Computed values

crystal; space group; system; experiment; functional; calculated band gap [eV]
yttrium niobium nitride YNbN2; P63/mmc, #194; (11-20)-oriented surface, 6.3 Å slab; -; r2SCAN meta-GGA; 0.00
CuAl6 intermetallic; I4/mmm, #139; (101)-oriented surface, 8.4 Å slab; -; TM; 0.00
NiAs-type AlP (10-10); -; 9.3 Å slab; bulk AlP (F-43m): band gap 2.5 eV; HSE06 hybrid DFT; 0.00
magnesium cadmium oxide Mg2CdO3; C2/c, #15; -; -; DFT (PBEsol); 1.50
MgVI4; P2/m; sheet, 2 layers; -; HSE06+D3; 3.55
zirconium tantalum sulfide Zr4TaS10; C2/m, #12; atomically thin sheet, 2 layers thick; -; HSE06+D3(BJ); 0.00
scandium indium zinc selenide ScInZnSe3; Cmcm, #63; -; -; vdW-DF; 1.33
Ge6TeSe3S2; P1, #1; -; -; PBE0; 1.01
vanadium iridium telluride V2IrTe6; C2/m, #12; (010)-oriented surface, 5.9 Å slab; -; HSE06 hybrid DFT; 0.00
strontium platinum hydride Sr2PtH6; Cmce, #64; (110)-oriented surface, 10.3 Å slab; -; HSE06 hybrid DFT; 2.85
Sc6As2S (010); C2/m, #12; 7.4 Å slab; -; DFT (PBEsol); 0.00
Li2Mn2TiSe6; P-31m; -; -; MS1; 0.00
ZrTiAg; I4mm; -; -; r2SCAN+SOC; 0.00
RuCoNiAl intermetallic; I-4m2, #119; (100)-oriented surface, 3.6 Å slab; -; DFT (PBEsol); 0.00
NbTi2SiC4; P3m1; (11-20) surface, 8.1 Å film; -; r2SCAN meta-GGA; 0.00
PdSnS; Pca21; -; -; SCAN+rVV10; 0.33
MoRhPt intermetallic; I4mm, #107; -; -; HSE06 hybrid DFT; 0.00
sodium calcium phosphide NaCaP; F-43m, #216; (110)-oriented surface, 14.2 Å slab; -; TASK; 2.74
Hf3S5Te; P31m; sheet, 2 layers; -; HSE06+D3; 1.55
strontium vanadium cobalt phosphide SrVCoP2; I-4m2, #119; -; -; HSE06 hybrid DFT; 0.00
Sr2AsCl; R-3m; (11-20) surface, 11.1 Å film; -; HISS; 1.47
ordered MgGe0.5Si0.5O3; Cc, #9; -; -; DFT (PBEsol); 3.29
ordered Mo0.5W0.5SSe; P2/m, #10; -; Mo0.5W0.5SSe (alloy, P63/mmc): optical gap 1.74 eV (nanostructure, UV-Vis absorbance); PBEsol+DMFT; 0.99
lanthanum palladium platinum germanide La3PdPtGe4; Cm, #8; -; -; TASK; 0.00